DFT results

At the LDA (VWN) level, MnZn(110) (space group No. 221) (film 10.4 angstroms in thickness) shows a theoretical band gap of 0.0 eV.

At the HSE06@PBE level, a (001) slab of stishovite (silica) (film 4.0 angstroms in thickness) shows a theoretical band gap of 3.9 eV. In the lab, bulk SiO2 (P42/mnm) shows an optical gap of 8.75 eV (single crystal, 290 K, optical absorption threshold).

At the DFT-r2SCAN level, a (001)-oriented slab of gallium nitride (approx. thickness 8 Å, Ti instead of the outermost Ga) shows a theoretical band gap of 0.0 eV.

At the DFT-PBE level, ordered Ge0.75Si0.25(11-20) (space group No. 160) (6.0 Å thick hydrogen-passivated film) shows a theoretical band gap of 1.6 eV.

According to HSE06@PBE, Cs4SnGeI7Cl5 (space group No. 1) has a theoretical band gap of 1.3 eV.

According to GW (G₀W₀@PBE), rock salt sodium chloride has a theoretical band gap of 8.1 eV. When it is measured, the band gap is 8.5 eV (NaCl type).

At the HSE06@PBE level, a nanosheet of Bi6Sb2SeS11 (remark: doubtful: the k-points may have missed a band edge, or a crossing of bands) shows a theoretical band gap of 1.4 eV.

At the DFT-HSE06 level, the (100) surface of LiBGeO4 (space group I-4) (11.3 Å film) shows a theoretical band gap of 5.3 eV.

At the PBE+D2 level, a nanosheet of CdCl2-type nickel chloride (layer count 2) shows a theoretical band gap of 1.0 eV. Experiment gives bulk NiCl2 (R-3m) a band gap of 4.7 eV.

According to PBE+D3, MgAg2Al(110) (space group No. 225) (film 6.9 angstroms in thickness) has a theoretical band gap of 0.0 eV.

According to DFT (LDA), a (100)-oriented slab of titanium monosilicide (approx. thickness 7 Å, Ta instead of the outermost Ti) has a theoretical band gap of 0.0 eV.

According to DFT-PBEsol, BiSbAsPO8 (space group No. 6) has a theoretical band gap of 3.3 eV.

According to HSE06@PBE, zinc blende indium phosphide(110) (space group No. 216) (film 6.3 angstroms in thickness) has a theoretical band gap of 1.3 eV. In the lab, bulk InP (cubic (-43m), F-43m) shows a band gap of 1.35 eV.

At the DFT-PBEsol level, CoCuTe4(001) (space group No. 14) (film 9.5 angstroms in thickness) shows a theoretical band gap of 0.0 eV.

At the DFT-PBEsol level, a nanosheet of NbW3Te3SSe4 shows a theoretical band gap of 0.0 eV.

According to DFT-PBE, the (010) surface of Ga4PAs2Sb (space group Cm) (6.2 Å film) has a theoretical band gap of 0.3 eV.